Calculations on TiSnSe<sub>4</sub>O<sub>12</sub> (P-1, No. 2) with SevenNet-0 (machine-learned potential) yield a bulk modulus of 29 GPa.
Calculations on In<sub>2</sub>Al<sub>3</sub>GaN<sub>6</sub> (Cm, No. 8) with PET-OMAD-S (machine-learned potential) yield a bulk modulus of 170 GPa.
Calculations on MgZnHf<sub>4</sub>N<sub>6</sub>I<sub>2</sub> (I4/mmm, No. 139) with DFT-PBEsol yield a bulk modulus of 124 GPa.
Calculations on Cd<sub>4</sub>Se<sub>3</sub>S (P-43m, No. 215) with PET-OMAD-S+D3(BJ) (machine-learned potential) yield a bulk modulus of 58 GPa.
With DFT-PBEsol, we obtain for La<sub>2</sub>Br<sub>5</sub>Cl (Pm, No. 6) a bulk modulus of 32 GPa.
With DFT-r2SCAN, we obtain for In<sub>3</sub>Al<sub>2</sub>GaN<sub>6</sub> (P31m, No. 157) a bulk modulus of 165 GPa.
Calculations on In<sub>3</sub>Al<sub>3</sub>Sb<sub>2</sub>PAs<sub>3</sub> (P31m, No. 157) with DFT-PBE yield a bulk modulus of 53 GPa.
Calculations on rock-salt NaH with PET-OMAD-S (machine-learned potential) yield a bulk modulus of 22 GPa. As measured, it has a bulk modulus of 19 GPa (NaCl).
Calculations on Ga<sub>4</sub>Al<sub>4</sub>N<sub>4</sub>As<sub>3</sub>P (R3m, No. 160) with MACE-MPA-0 (machine-learned potential) yield a bulk modulus of 86 GPa.
With PW91, we obtain for fcc Ir (Fm-3m) a bulk modulus of 339 GPa. Experiment gives it a bulk modulus of 355 GPa.
Calculations on MgSiO3 (R32) with DFT-PBE yield a bulk modulus of 203 GPa. In experiments on MgSiO3 (orthorhombic), the bulk modulus is 107.12 GPa (single crystal, 298 K, isothermal, Hill average from single-crystal constants, Brillouin scattering).
Calculations on CdZn3S3Se (R3m) with DFT-PBEsol yield a bulk modulus of 70 GPa.
With MACE-MPA-0 (machine-learned potential), we obtain for NaLi<sub>2</sub>Ga<sub>3</sub>S<sub>3</sub>Se<sub>3</sub> (P31m, No. 157) a bulk modulus of 46 GPa.
With DFT-PBE, we obtain for CsTlClI (P4mm, No. 99) a bulk modulus of 10 GPa.
Calculations on W<sub>2</sub>MoGe<sub>2</sub>Si<sub>4</sub> (Fmm2, No. 42) with DFT-PBEsol yield a bulk modulus of 214 GPa.
With PET-OMat-S (machine-learned potential), we obtain for In<sub>4</sub>AlN<sub>5</sub> (C2/m, No. 12) a bulk modulus of 167 GPa.
Calculations on InGaN2 (Pmn21) with DFT-PBEsol yield a bulk modulus of 156 GPa.
Calculations on MnFeNi2 (Pmmm) with SevenNet-0 (machine-learned potential) (remark: not the ground state) yield a bulk modulus of 115 GPa.
With PET-OMat-S (machine-learned potential), we obtain for Ti4Si3Ge (P2/m) a bulk modulus of 122 GPa.
With DFT-PBEsol, we obtain for GaAl<sub>4</sub>As<sub>3</sub>Sb<sub>2</sub> (R3m, No. 160) a bulk modulus of 62 GPa.
Calculations on TaNbC (P3m1, No. 156) with PET-OMat-S (machine-learned potential) yield a bulk modulus of 220 GPa.
Calculations on Cu<sub>2</sub>ZnSnSTeSe<sub>2</sub> (P1, No. 1) with PET-OMat-S (machine-learned potential) yield a bulk modulus of 55 GPa.
With MACE-MPA-0 (machine-learned potential), we obtain for FeNiB (Ima2, No. 46) a bulk modulus of 235 GPa.
Calculations on TeSe<sub>3</sub> (Im-3m, No. 229) with DFT-PBEsol yield a bulk modulus of 75 GPa.